Q: What does PBE0@PBE give for SnGeSi2O8 in P1, triclinic?
A: The theoretical band gap E_g is 5.86 eV.

Q: What does DFT (LDA) give for a two-dimensional crystal of tetradymite-type Sb2SeTe2 in R-3m, rhombohedral (2-layer slab)?
A: The theoretical band gap E_g is 0.33 eV.
Experimentally, bulk Sb2SeTe2 (R-3m) has a band gap of 0.34 eV (296 K, optical transmission).

Q: What does HSE06@PBE give for a ZrS2(001) slab in P21/c, monoclinic (d_slab = 15.6 Å)?
A: The theoretical band gap E_g is 1.93 eV.
Experimentally, bulk ZrS2 (1T, P-3m1) has a band gap of 1.68 eV.

Q: What does DFT-PBEsol give for an ordered Ta0.5Nb0.5P2(010) slab in Cm, monoclinic (d_slab = 6.5 Å)?
A: The theoretical band gap E_g is 0.00 eV.

Task: estimate the HSE06@PBE result for La2SO6 in C2/c, monoclinic.
Answer: theoretical band gap E_g 7.65 eV
Experimentally, it has a band gap of 5.3 eV (monoclinic).

Task: estimate the HSE06@PBE result for AlBNP in P3m1, trigonal.
Answer: theoretical band gap E_g 2.12 eV

Q: What does optB88-vdW give for anti-CdCl2-type Cs2O in R-3m, rhombohedral?
A: The theoretical band gap E_g is 0.92 eV.
In the lab, it shows a band gap of 2.0 eV (approximate).

Q: What does DFT-PBE give for the (010) surface of CaLa5 in C2/m (5.6 Å film)?
A: The theoretical band gap E_g is 0.00 eV.